First-principles data

Formula	Space group	Method	Result	expt.
cubic Ga1 S8 W4	F4̄3m	DFT (PBE)	unit-cell edge length a 9.810 Å; D_calc 7.468 g/cm^3; average nearest-neighbor distance ⟨dNN⟩ 2.351 Å; minimum distance from S to its nearest neighbors 2.328 Å; longest S–X distance (X = first-shell neighbor) 2.601 Å	-
Ga2AlN3	P3m1	DFT (PBEsol)	lowest q = 0 optical phonon frequency ν_opt (minus sign if imaginary) 121.5 cm^-1; ⟨ε∞⟩ 5.403; n_avg (long-wavelength limit, mean over directions) 2.325; birefringence n∥ − n⊥ relative to the optic axis -0.006	-
zinc-blende InSb	F-43m	DFT (PBE)	volume per atom 36.5 A^3/atom	volume = 33.85 Å³/atom (diffraction)
tetragonal Ba1 O8 Pb1 W2	I4̄	DFT-LDA	mh* (harmonic average over directions) 2.574 mₑ	-